Formula, Space group, System, Theory, Result, experiment
wurtzite ZnO, P63mc, "+3% biaxial strain in the (11-20) plane, other dimensions held", HSE06@PBE, calculated minimum direct band gap 2.225 eV, "unstrained ZnO (wurtzite, P63mc): band gap 3.4 eV (300 K)"
SrPbSn2O6, P4/mmm, -, r2SCAN, calculated band-gap energy 2.24 eV, -
GePSe3, C2/m, -, HSE06@PBE, calculated minimum direct band gap 1.452 eV, -
YBi2O4Cl, P4/mmm, +2.25% [001] uniaxial strain, HSE06@PBE, calculated band-gap energy 2.55 eV, "unstrained YBi2O4Cl (P4/mmm): band gap 2.5 eV (powder, diffuse reflectance)"
In5Sn, R32, at the lattice parameters of Hg5Sn, PBE, density of states N(E) averaged over approximately E_F ± 0.2 eV 0.498 states/eV per atom, -
ZrO2, P42/nmc, +1.5% [001] uniaxial strain, PBEsol, V/N 11.2 Å^3/atom, unstrained ZrO2 (P42/nmc): volume 11.16 Å³/atom (diffraction)
HfZrSe2Te2, Pm, +1% [010] uniaxial strain, LDA, density of states N(E) averaged over approximately E_F ± 0.2 eV 0.200 states/eV per atom, -
HfNbC2, R-3m, on the lattice of HfWC2, r2SCAN, ⟨d_NN⟩ 2.231 Å; average Nb-site bond length (6 nearest neighbors) 2.221 Å, -